Simulation summary

With DFT (r2SCAN), we obtain for CsIrF6 [R-3] a calculated band gap of 0.50 eV.
With DFT (r2SCAN), we obtain for Ni₃Sn [Pmmn] a calculated band gap of 0.00 eV. As measured, Ni3Sn (P63/mmc) has a band gap of 0 eV (metallic, no gap).
With r2SCAN+U, we obtain for Na2Cr3Si2O8 [P4] a calculated band gap of 1.64 eV.
Calculations on Sr₄Au₇Sn₉ [P-4m2] with DFT (r2SCAN) yield a calculated band gap of 0.00 eV.
With DFT (r2SCAN), we obtain for CoBe4Ga [F-43m] a calculated band gap of 0.06 eV.
With hybrid DFT (HSE06), we obtain for Zr3I5Cl [C2/m] a calculated band gap of 0.76 eV.
Calculations on TmIr₃B₃ [P6₃/m] with DFT (PBE) (remark: 4f levels left out) yield a calculated band gap of 0.00 eV.
With hybrid DFT (HSE06), we obtain for Rb2Na3TlSe4 [P42/mcm] a calculated band gap of 1.80 eV.
Calculations on PbCuF₄ [P4/mbm] with r2SCAN+rVV10 yield a calculated band gap of 2.06 eV.
With r2SCAN+rVV10, we obtain for In₂Se₃ [P-3m1] a calculated band gap of 0.28 eV. In the lab, In2Se3 (α) shows a band gap of 1.2 eV.
With evGW0, we obtain for BeSiN2 [Pmc21] a calculated band gap of 7.42 eV.
Calculations on LaAs₅ [P2₁/m] with DFT (r2SCAN) yield a calculated band gap of 0.00 eV.
With DFT (r2SCAN), we obtain for PbGaO(BO3) [P21/m] a calculated band gap of 2.29 eV.
With an optimally tuned hybrid with spin-orbit coupling, we obtain for cubic CsK₂Sb a calculated band gap of 2.04 eV. As measured, CsK2Sb (Fm-3m) has a band gap of 1.0 eV (cubic, AlCu2Mn type, p-type).
Calculations on BiMg2AlO6 [R3] with DFT (r2SCAN) yield a calculated band gap of 2.13 eV.
With hybrid DFT (HSE06), we obtain for kyawthuite (BiSbO₄) a calculated band gap of 4.33 eV.